formula; space group; system; method; volume per atom [Å^3/atom]; experiment
C2H2Cl4; P21/c, no. 14; at 1.5 GPa; r²SCAN+rVV10; 15.8; -
C4H10Cl2N10Zn; C2/c, no. 15; +3.6% biaxial strain in the (001) plane; PET-MAD-S 1.6+D3(BJ) (machine-learned potential); 11.3; unstrained C4H10Cl2N10Zn (C2/c): volume = 11.06 Å³/atom (120 K, diffraction)
VTi5C6; C2/m, no. 12; -0.75% biaxial strain in the (100) plane; MACE-MPA-0 (machine-learned potential); 9.8; -
CdHg4SeTe4; Imm2; -; Stillinger-Weber (force field); 32.5; -